## wurtzite GaSb
r2SCAN+rVV10 results
E_form: -0.20 eV atom⁻¹
measured: GaSb (F-43m): formation enthalpy -41.9 kJ/mol